Calculated properties

| formula | symmetry | theory | heat of formation [eV/atom] | measured |
|---|---|---|---|---|
| SmZnPO | R-3m, rhombohedral | r2SCAN meta-GGA | -2.07 | - |
| Ca2(C2O4)Cl2·2H2O | C2/m, monoclinic | r2SCAN meta-GGA | -1.80 | - |
| YOs2Si2 | I4/mmm, tetragonal | r2SCAN meta-GGA | -0.79 | - |
| brucite magnesium hydroxide | P-3m1, trigonal | r2SCAN+rVV10 | -1.91 | formation enthalpy = -924.3 kJ/mol, or -1.916 eV per atom (at 298 K) |
| Bi3AlO6 | Cmc21, orthorhombic | r2SCAN meta-GGA | -1.72 | - |
| CaSeO4·2H2O | C2/c | r2SCAN+rVV10 | -1.47 | formation enthalpy = -407.9 kcal/mol for CaSeO4(H2O)2 (298 K) |
| BaCe2CoS5 | I4/mcm | r2SCAN meta-GGA | -2.03 | - |
| SrLaMgTaO6 | Pc, monoclinic | r2SCAN meta-GGA | -3.40 | - |
| LiSbS2 | C2/c, monoclinic | r2SCAN meta-GGA | -0.77 | - |
| ordered Mg0.25Cd0.75O | Cmmm, orthorhombic | r2SCAN meta-GGA | -1.62 | - |
| orthorhombic chrome carbide | - | r2SCAN meta-GGA | 0.00 | formation enthalpy = -88.8 kJ/mol (orthorhombic, 298 K) |
| Ga4SiO8 | C2/m, monoclinic | r2SCAN meta-GGA | -2.24 | - |
| nitratine (NaNO3) | R-3c | r2SCAN meta-GGA | -1.00 | formation enthalpy = -467.9 kJ/mol (298 K) |
| silver copper sulfide (AgCuS) | Pnma, orthorhombic | r2SCAN meta-GGA | -0.18 | - |
| Ba3Sc2O5Se | P4/mmm, tetragonal | r2SCAN meta-GGA | -3.26 | - |
| In2Te2S | C2/m, monoclinic | r2SCAN+rVV10 | -0.47 | - |
| yttrium nitride (YN) | P63/mmc, hexagonal | r2SCAN meta-GGA | -1.85 | YN (fcc, Fm-3m): formation enthalpy = -71.5 kcal/mol (298 K) |
| Li3AsO4 | Pmn21 | r2SCAN meta-GGA | -2.09 | formation enthalpy = -1702 kJ/mol (298 K, Barin's thermochemical tables) |
| GaSbO4 | Cmmm | r2SCAN meta-GGA | -1.79 | - |
| CsNaSe | P4/nmm, tetragonal | r2SCAN+rVV10 | -1.34 | - |
| FePd2Se2 | Ibam, orthorhombic | r2SCAN meta-GGA | -0.26 | - |
| KMoO2(PO4) | Fddd | r2SCAN meta-GGA | -2.32 | - |
| ZnCo(PO4)(OH) | P-1, triclinic | r2SCAN+U | -1.92 | - |
| BCBF (BaCa(BO3)F) | Cm, monoclinic | r2SCAN meta-GGA | -3.34 | - |